When LaYSc2O6 (I-42m, no. 121) is calculated with MACE-MPA-0 (machine-learned potential), the volume is 13 Å³ per atom.
We ran vdW-DF-cx on WSSe (P-6m2, no. 187) (-3% biaxial strain in the (0001) plane) and found that its volume is 18 Å³ per atom.
We ran PET-OMAD-S (machine-learned potential) on TaNbAs2 (Pm, no. 6) and found that its volume is 20 Å³ per atom.
We ran MEAM (force field) on B2 NiTi (Pm-3m, no. 221) and found that its volume is 13 Å³ per atom. Experimentally, NiTi (P21/m) has a volume of 13.73 Å³/atom (diffraction).